First-principles data

TaMoO4 (space group #109) was studied in PET-OMat-S (machine-learned potential) (remark: doubtful: it relaxed to a cell whose proportions differ from the given one's by over 8%), where its Voigt–Reuss–Hill shear modulus equals 84.03 GPa, its Hill Young's modulus EH equals 221.5 GPa, its single-crystal elastic constant C11 equals 427.3 GPa, its single-crystal elastic constant C12 equals 24.22 GPa, its single-crystal elastic constant C13 equals 140.5 GPa and its single-crystal elastic constant C33 equals 363.2 GPa.
BaYMn2O5 (space group #123) was studied in PET-OMat-S (machine-learned potential) (remark: not the ground state), where its Voigt–Reuss–Hill shear modulus equals 58.13 GPa, its Hill Young's modulus EH equals 149.1 GPa, its single-crystal elastic constant C11 equals 223.4 GPa, its single-crystal elastic constant C12 equals 133.8 GPa, its single-crystal elastic constant C13 equals 53.08 GPa and its single-crystal elastic constant C33 equals 151.6 GPa.
Ga4SbAs2P (space group #111) was studied in GFN1-xTB (tight binding), where its Voigt–Reuss–Hill shear modulus equals 28.47 GPa, its Hill Young's modulus EH equals 73.66 GPa, its single-crystal elastic constant C11 equals 86.27 GPa, its single-crystal elastic constant C12 equals 45.67 GPa, its single-crystal elastic constant C13 equals 46.26 GPa and its single-crystal elastic constant C33 equals 86.75 GPa.
Within MACE-MPA-0 (machine-learned potential), PbSb2O6 (space group R-3m) is found to have a Voigt–Reuss–Hill shear modulus of 60.60 GPa, a Hill Young's modulus EH of 151.8 GPa, a Poisson's ratio (Hill) of 0.252, a longitudinal sound speed in the polycrystalline material of 4.957 km s⁻¹, a transverse acoustic velocity vT in polycrystalline form of 2.853 km s⁻¹ and a Debye temperature from elastic wave velocities of 395.7 K.
H2PbCr2As2O10 (space group #12) was studied in PET-OMat-S (machine-learned potential), where its Voigt–Reuss–Hill shear modulus equals 43.46 GPa, its Hill Young's modulus EH equals 111.0 GPa, its Poisson's ratio (Hill) equals 0.277, its longitudinal sound speed in the polycrystalline material equals 5.263 km s⁻¹, its transverse acoustic velocity vT in polycrystalline form equals 2.924 km s⁻¹ and its Debye temperature from elastic wave velocities equals 423.8 K.
B20 cobalt monosilicide was studied in PBEsol, where its Voigt–Reuss–Hill shear modulus equals 128.6 GPa, its Hill Young's modulus EH equals 327.7 GPa, its single-crystal elastic constant C11 equals 408.4 GPa, its single-crystal elastic constant C12 equals 158.9 GPa and its single-crystal elastic constant C44 equals 131.2 GPa. Experimentally, it has a C11 of 345.3 GPa (single crystal, 300 K), a C12 of 131.3 GPa (single crystal, 300 K) and a C44 of 115.9 GPa (single crystal, 300 K).
L12 TiCo3 was studied in PET-OMat-S (machine-learned potential), where its Voigt–Reuss–Hill shear modulus equals 79.33 GPa, its Hill Young's modulus EH equals 207.1 GPa, its single-crystal elastic constant C11 equals 226.0 GPa, its single-crystal elastic constant C12 equals 152.6 GPa, its single-crystal elastic constant C44 equals 132.0 GPa and its Poisson's ratio (Hill) equals 0.305.
Mn2ZrSnO6 (space group #146) was studied in MACE-MPA-0 (machine-learned potential), where its Voigt–Reuss–Hill shear modulus equals 63.18 GPa, its Hill Young's modulus EH equals 168.3 GPa, its single-crystal elastic constant C11 equals 273.6 GPa, its single-crystal elastic constant C12 equals 142.9 GPa, its single-crystal elastic constant C13 equals 119.7 GPa and its single-crystal elastic constant C33 equals 212.4 GPa.
cubic lanthanum gallate was studied in PBEsol, where its Voigt–Reuss–Hill shear modulus equals 109.2 GPa, its Hill Young's modulus EH equals 275.9 GPa, its energy relative to the R-3c phase equals 50.73 meV atom⁻¹, its Poisson's ratio (Hill) equals 0.263 and its longitudinal sound speed in the polycrystalline material equals 6.790 km s⁻¹.
Within GFN1-xTB (tight binding), Sn2Ge5Si5 (space group #156) is found to have a Voigt–Reuss–Hill shear modulus of 29.79 GPa, a Hill Young's modulus EH of 78.27 GPa, a single-crystal elastic constant C11 of 110.5 GPa, a single-crystal elastic constant C12 of 52.45 GPa, a single-crystal elastic constant C13 of 43.34 GPa and a single-crystal elastic constant C33 of 131.6 GPa.
Within MACE-MPA-0+D3(BJ) (machine-learned potential), YOBiS2 (space group #129) is found to have a Voigt–Reuss–Hill shear modulus of 32.83 GPa, a Hill Young's modulus EH of 86.10 GPa, a single-crystal elastic constant C11 of 153.3 GPa, a single-crystal elastic constant C12 of 77.88 GPa, a single-crystal elastic constant C13 of 40.26 GPa and a single-crystal elastic constant C33 of 95.69 GPa.
cadmium aluminum selenide (CdAl2Se4) (space group #227) was studied in PET-OMAD-S (machine-learned potential), where its Voigt–Reuss–Hill shear modulus equals 26.71 GPa, its Hill Young's modulus EH equals 70.80 GPa, its single-crystal elastic constant C11 equals 86.23 GPa, its single-crystal elastic constant C12 equals 58.29 GPa, its single-crystal elastic constant C44 equals 41.15 GPa and its Poisson's ratio (Hill) equals 0.326.
CsCl-type cesium bromide was studied in PBE, where its Voigt–Reuss–Hill shear modulus equals 6.57 GPa, its Hill Young's modulus EH equals 16.73 GPa, its single-crystal elastic constant C11 equals 26.78 GPa, its single-crystal elastic constant C12 equals 5.00 GPa and its single-crystal elastic constant C44 equals 4.63 GPa. Experiment gives it a shear modulus of 8.6 GPa, a Young's modulus of 22.3 GPa (polycrystal, 300 K, Hill average computed from single-crystal elastic constants), a C11 of 30.63 GPa (CsCl type, single crystal, 298 K), a C12 of 10.35 GPa (single crystal, 4.2 K) and a C44 of 7.5 GPa (CsCl type, single crystal, 298 K).
TlIn3PAs3 (space group #38) was studied in PET-MAD-S 1.6 (machine-learned potential), where its Voigt–Reuss–Hill shear modulus equals 24.33 GPa, its Hill Young's modulus EH equals 63.74 GPa, its Poisson's ratio (Hill) equals 0.310, its longitudinal sound speed in the polycrystalline material equals 3.866 km s⁻¹, its transverse acoustic velocity vT in polycrystalline form equals 2.030 km s⁻¹ and its Debye temperature from elastic wave velocities equals 221.8 K.
Within PBE, TlLuTe2 (space group #166) (fixed TlSbTe2 cell) is found to have a Voigt–Reuss–Hill shear modulus of 18.85 GPa, a Hill Young's modulus EH of 46.87 GPa, a single-crystal elastic constant C11 of 55.39 GPa, a single-crystal elastic constant C12 of 14.53 GPa and a single-crystal elastic constant C13 of 21.61 GPa.
Within Stillinger-Weber (force field), CdHgZnS3 (space group #44) is found to have a Voigt–Reuss–Hill shear modulus of 28.12 GPa and a Hill Young's modulus EH of 74.62 GPa.